Computed values

- Zn3CS (R32), neutral C_i, 30-atom simulation cell, with respect to the elemental phases: optB88-vdW (remark: doubtful: it includes the strain energy of another functional's geometry) energy of formation 1.67 eV
- Ag2Se (P212121): TPSS (remark: doubtful: it includes the strain energy of another functional's geometry) formation energy -0.04 eV per atom; vs measured: formation enthalpy = -43 kJ/mol (298 K, thermochemical tables)
- TiCrBr2Cl4, 2D form: DFT (PBEsol) (remark: doubtful: the cell and its end members may not have kept one structure) alloy formation energy referenced to the corresponding TiCrCl6 and TiCrBr6 sheets 1.793 meV per atom
- Sn2GeSiO8 (C2/m): DFT (PBEsol) calculated widest band gap in the vicinity of the Fermi level 1.409 eV, calculated occupied-unoccupied gap 1.409 eV
- cadmium dichloride (CdCl2) (R-3m), 2D form, 2-layer: CHGNet 0.3.0+D3(BJ) (machine-learned potential) cleaving energy 0.16 J/m^2
- MgI2, sheet: DFT (PBE) ionization energy 6.47 eV
- (11-20)-oriented ordered Cd0.5Zn0.5 surface (P-6m2), t_film = 7.3 Å: DFT (PBE) average nearest-neighbor distance ⟨d_NN⟩ 2.759 Å, distance between the top and bottom atomic planes of the slab 6.525 Å, shortest interatomic distance d_min 2.667 Å
- (11-20)-oriented NiZnInSb surface (P3m1), t_film = 4.2 Å: DFT (PBE) WF 4.33 eV